First-principles data

BaMn<sub>2</sub>As<sub>2</sub>O (P4/mmm, No. 123) (spins parallel) was studied in DFT-PBEsol (remark: doubtful), where its c equals 6.486 Å.
Within DFT-PBEsol, CaCu5-type LaNi<sub>5</sub> is found to have a net magnetic moment μ of 0.21 μ_B/atom.
NpCl<sub>3</sub> (P6<sub>3</sub>/m, No. 176) (+0.5% uniaxial strain along [0001]) was studied in DFT-HSE06, where its calculated band gap equals 3.11 eV.
Within PET-MAD-S 1.6 (machine-learned potential), Pb<sub>2</sub>Zr<sub>3</sub>O<sub>8</sub> (C2/m, No. 12) (+1% biaxial strain in the (010) plane) is found to have an average volume per atom of 16.4 Å³ per atom.
Within DFT-HSE06, Cs<sub>2</sub>PtSb<sub>2</sub> (Cmcm, No. 63) is found to have a calculated band gap of 1.30 eV.
CoRu<sub>5</sub>Sn<sub>6</sub> (C2/m, No. 12) was studied in PBEsol+DMFT, where its long-time d-shell moment in the paramagnet (maximum over sites) equals 0.976 μ_B, its maximum short-time (τ = 0) d-shell moment equals 1.564 μ_B and its quasiparticle mass enhancement factor m*/m<sub>b</sub> equals 1.921.
Measurements on CaMoO4 (I41/a) find a band gap of 3.87 eV (powder, optical band gap). Within BLYP, scheelite-type CaMoO<sub>4</sub> (I4<sub>1</sub>/a, No. 88) is found to have a calculated E<sub>g</sub>^dir of 3.461 eV.
Within DFT-r2SCAN, CrZr<sub>2</sub>NbN<sub>4</sub> (I-4m2, No. 119) (spins alternating (001) planes) is found to have an electronic density of states near the Fermi level (within about 0.4 eV) of 0.327 states/eV per atom and a highest spin magnetic moment among all atomic sites of 3.098 μ_B.
Within r2SCAN+D3(BJ), In<sub>3</sub>GaSe<sub>3</sub>S (Cm, No. 8) is found to have an average volume per atom of 27.5 Å³ per atom.
Within DFT-r2SCAN, NaLa2TlSe3S (C2/m) (C2/m order with 50% unlike pairs) is found to have a formation enthalpy of -1.85 eV/atom.
Within DFT-PBEsol, Ag<sub>3</sub>NbSeTe<sub>3</sub> (R3m, No. 160) is found to have a K<sub>0</sub> of 25 GPa.
Cd4SeTeS2 (Amm2, no. 38) (+1.6% biaxial strain in the (100) plane) was studied in DFT-PBEsol, where its average volume per atom equals 28.1 Å³ per atom.